Simulation summary

| formula | symmetry | case | functional | remark | result | experimental value |
|---|---|---|---|---|---|---|
| Ce3NZn | P4/mmm | - | PBEsol | without LO-TO splitting | highest Γ-point phonon frequency 432 cm⁻¹ | - |
| rock-salt GaP | - | - | HSE12s | - | mean atomic volume 16.6 Å³/atom | GaP (F-43m): volume = 20.24 Å³/atom (diffraction) |
| Th2FeSnN2As2 | P-4m2 | - | MACE-MPA-0 (machine-learned potential) | - | heat of formation -0.91 eV per atom | - |
| Sn2YZn | P4/nmm | uniaxial ε_[100] = +3.6%, ε_⊥ = 0 | vdW-DF2 | - | computed bandgap 0.00 eV | - |
| AtK | Fm-3m | - | PBEsol | - | compression modulus 11 GPa | - |
| Re2S3Se3Ta | Cm | - | PET-OMat-S (machine-learned potential) | doubtful: it includes the strain energy of another functional's geometry | heat of formation -0.57 eV per atom | - |
| As2CrMn | Pmn2_1 | - | PBEsol | - | net spin moment 0.75 μB/atom | - |
| Cd3Mg3Se5Te | P3m1 | - | r2SCAN | - | mean atomic volume 28.5 Å³/atom | - |
| BaYAgSe3 | Cmcm | +2% biaxial strain in the (001) plane, other dimensions held | HSE06 | - | computed bandgap 2.22 eV | - |
| LiNi5P | P4/mmm | uniaxial ε_[110] = +4.5%, ε_⊥ = 0 | r2SCAN | - | average distance from each atom to its closest neighbor 2.308 Å; shortest Ni–neighbor distance in the first coordination shell 2.231 Å; longest center-to-vertex distance in the Ni coordination polyhedron 2.613 Å | - |
| GaNaTe2 | P-4m2 | - | r2SCAN | - | mean atomic volume 34.1 Å³/atom | - |
| Fe3Mn2Ni3Rh2 | P4/mmm | - | PBEsol | without LO-TO splitting | highest Γ-point phonon frequency 288 cm⁻¹ | - |
| O6Sr2UZn | Fm-3m | - | r2SCAN | without LO-TO splitting | highest Γ-point phonon frequency 793 cm⁻¹ | - |
| Nb4CrMoB4 | P4/m | on the lattice of Nb4CrCuB4 | HSE06 | - | density of states N(E) averaged over approximately E_F ± 0.2 eV 0.259 states/eV per atom; polycrystalline shear modulus in the Voigt-Reuss-Hill approximation 220.3 GPa; VRH Young's modulus 537.6 GPa; c11 644.0 GPa; c12 156.1 GPa; c13 180.6 GPa | - |
| NTi | P6_3/mmc | under 1.5 GPa pressure | r2SCAN | - | mean atomic volume 9.8 Å³/atom | NTi (Fm-3m) at ambient pressure: volume = 9.49 Å³/atom (diffraction) |
| Cu3Hf2Rh | P4mm | - | PBEsol | - | density of states N(E) averaged over approximately E_F ± 0.2 eV 0.515 states/eV per atom | - |